At the rSCAN level, intermetallic TiTa (P-3m1) shows a DOS within ~0.2 eV of E_F of 1.327 states/eV per atom and an average v_F of 3.065 10⁵ m/s.
According to DFT (PBEsol), MnPtNi2 (Pmmm) (remark: not the ground state; doubtful) has a magnetic moment of 1.0 μB/atom.
According to DFT-LDA, intermetallic MnFe2Ni3 (P2/m) (ε_biax = -1.5% in the (001) plane) has a DOS within ~0.2 eV of E_F of 1.202 states/eV per atom, a spin polarization P close to the Fermi level of 20.41 % and a largest local spin magnetic moment μ_spin of 2.207 μ_B.
According to PBE+D3, Al2BGaN4 (Pm) has a computed minimum vertical band gap of 3.597 eV.
According to PBE+D3(BJ), ordered WSe1.5Te0.5 (Imm2) has an a-axis lattice constant of 3.335 Å, a lattice constant b of 26.22 Å, a c-axis lattice parameter of 5.767 Å, a volumetric mass density of 9.642 g cm⁻³, a nearest-neighbor distance averaged over all atoms of 2.567 Å and a minimum first-shell coordination distance d_min of Se of 2.530 Å.
According to TPSS, barium lead hafnium oxide (BaPbHf2O6) (P4/mmm) (ε_biax = -4.5% in the (001) plane) has a computed minimum vertical band gap of 3.463 eV.
According to PET-MAD-S 1.6 (machine-learned potential), Ge2Si (P3m1) (+0.75% uniaxial deformation along [11-20]) has a volume of 22 Å³/atom.
At the DFT (PBEsol) level, AsCaIZn (Pmm2) shows a volume of 34 Å³/atom.
According to DFT (PBEsol), ordered In0.5Ga0.5Sb (Pm) has a volume of 32 Å³/atom.
According to PET-OMat-S (machine-learned potential), CSTa2 (Amm2) has a volume of 15 Å³/atom.
At the MACE-MPA-0+D3(BJ) (machine-learned potential) level, tetragonal NaO3Ta shows a volume of 12 Å³/atom. When NaO3Ta (Pnma) is measured, the volume is 12.54 Å³/atom (diffraction).
At the DFT (r2SCAN) level, copper cobalt oxide (Cu2CoO3) (P21/m) shows a largest local spin magnetic moment μ_spin of 2.650 μ_B.